1. 4H hexagonal Ag(0001), 11.7 Å film: DFT (LDA) (remark: doubtful: it includes the strain energy of another functional's geometry) surface energy 1.18 J/m^2 [experiment: Ag (Fm-3m): mean surface energy = 1.14 J/m² (crystal-vapour)]
2. LaAgAl3 in #107, point defect Si_Al (5-fold site), 1 in 27: r2SCAN+D3(BJ) density of states within about 0.4 eV of the Fermi energy 0.273 states/eV per atom
3. brookite (TiO2), (010) face, 9.3 Å film: DFT (PBE) ionization energy 7.90 eV [experiment: TiO2 (phase not stated): ionisation energy = 7.3 eV]
4. ordered Cu2Sb0.25As0.75 in #38, point defect P_As (site 1 of 2), 1 in 6: SevenNet-l3i5 (machine-learned potential) ΔE_sub 0.00 eV
5. B6P5As in #8, point defect Va_P× (site 4 of 5), 36-atom cell, from the pure elements: DFT (LDA) (remark: doubtful: it includes the strain energy of another functional's geometry) energy of formation 6.17 eV
6. HfO2, (001)-oriented film, about 13 Å thick, with S for the outermost O: DFT (PBE) nearest-neighbor distance averaged over all atoms 2.116 Å, vertical height h between the lowest and highest atoms 13.29 Å, minimum distance d_min from a substitution site to any atom in the rest of the slab 2.415 Å
7. KCaCO3F(11-20) in #187, 5.2 Å film: vdW-DF-cx ionization energy 5.64 eV
8. NiAl in Pmmn: PET-OMat-S (machine-learned potential) volume 12.5 Å3/atom [experiment: NiAl (Pm-3m): volume = 11.96 Å³/atom (diffraction)]
9. Ba2TiMnSb4 in #119: DFT (r2SCAN) (remark: doubtful) density of states within about 0.2 eV of the Fermi energy 0.458 states/eV per atom, DOS spin polarization near E_F -85.88 %, largest single-site spin moment (m_max) 4.021 μ_B
10. hcp Al in P63/mmc: DFT (PBE) a 2.831 Å, lattice parameter c 4.792 Å, mass per unit volume 2.694 g/cm^3, nearest-neighbor distance averaged over all atoms 2.831 Å, separation of the closest pair of atoms 2.831 Å [experiment: Al (Fm-3m): density = 2.6989 g/cm³ (293 K, 99.996% purity)]
11. LaYNb2O8 in C2: DFT (PBE) (remark: doubtful: it includes the strain energy of another functional's geometry) ΔE_f -3.12 eV per atom
12. YSc2N3(10-10) in #164, 11.2 Å film: DFT (LDA) density of states within about 0.2 eV of the Fermi energy 0.295 states/eV per atom
13. Cd3Se2Te in #156: DFT (PBEsol) theoretical energy gap between occupied and unoccupied states 0.068 eV
14. MnAu4(110) in #87, 4.5 Å film: DFT (PBEsol) net spin moment 0.86 Bohr magnetons per atom
15. Li3AuH4O4 in #8: PBE+D3(BJ) average interlayer distance d 5.284 Å
16. B3PN2, 2D sheet: WC (remark: doubtful: it includes the strain energy of another functional's geometry) mixing energy relative to isostructural BN and BP sheets 267.6 meV/atom
17. WSSe, Cl substituting for S in a sheet, 1 in 12: GFN1-xTB (tight binding) theoretical widest gap in the density of states around E_F 1.178 eV, theoretical energy gap between occupied and unoccupied states 0.000 eV
18. anatase-type ZrO2: vdW-DF-C09 theoretical widest gap in the density of states around E_F 3.831 eV, theoretical energy gap between occupied and unoccupied states 3.831 eV [experiment: ZrO2 (phase not stated): band gap = 5.8 eV (gate oxide)]
19. ordered CdS0.6Se0.4 in #8, point defect Va_Se× (site 2 of 2), 30-atom cell, from the pure elements: DFT (PBE) energy of formation 2.62 eV
20. L12 Cu3Au in Pm-3m, (111) surface, 6.6 Å film: DFT (r2SCAN) E_vac − E_F 4.93 eV
21. ordered Ta0.5Nb0.5W in #10, point defect Zr_Nb, 12.5% Zr: DFT (PBE) (remark: doubtful: the k-mesh, or the interpolation on it, may be too coarse) density of states within about 0.4 eV of the Fermi energy 0.732 states/eV per atom
22. Li5Mg in P-6m2, (11-20) surface, 4.6 Å film: DFT (PBEsol) nearest-neighbor distance averaged over all atoms 2.964 Å, film thickness measured between the outermost atomic centers 3.242 Å, separation of the closest pair of atoms 2.954 Å
23. ordered GaSb0.5As0.25P0.25 in #111: LAK directional harmonic mean hole mass ⟨1/m_h*⟩⁻¹ 0.085 m_0, excess enthalpy over a mechanical mixture of P-43m Ga4As3P and P-43m Ga4Sb3P 22.52 meV/atom
24. C54-TiSi2(001), 10.7 Å film: DFT (LDA) density of states within about 0.2 eV of the Fermi energy 0.583 states/eV per atom
25. GaBSbP in I212121: PET-OMat-S (machine-learned potential) bulk modulus B 85 GPa
26. BiSbSeTe2 in #160, 2D sheet, 2 layers: HSE06@PBE theoretical energy gap 0.66 eV
27. PtOSe in P3m1: rVV10 bulk modulus B 86 GPa
28. NiSi(001) in #59, 4.7 Å film: DFT (PBE) (remark: doubtful) density of states within about 0.2 eV of the Fermi energy 0.345 states/eV per atom
29. ordered Ga0.5Al0.5As0.5Sb0.5 in #156, point defect Cd_Al, 1 in 9: hybrid DFT (HSE06) total spin moment per cell 1 μ_B, largest single-site spin moment (m_max) 0.078 μ_B
30. CuCoAl2 in #123, point defect Cu_Al×, 32-atom cell, from the pure elements: DFT (PBE) (remark: doubtful: it includes the strain energy of another functional's geometry) energy of formation 0.72 eV
31. Mg4SSe3 in Pm, Sb substituting for S, 1 in 4: vdW-DF-C09 theoretical widest gap in the density of states around E_F 1.714 eV, theoretical energy gap between occupied and unoccupied states 0.349 eV
32. B1 AlN, point defect Pb_Al, 1 in 27: DFT (PBE) total spin moment per cell 0.923 μ_B, largest single-site spin moment (m_max) 0.282 μ_B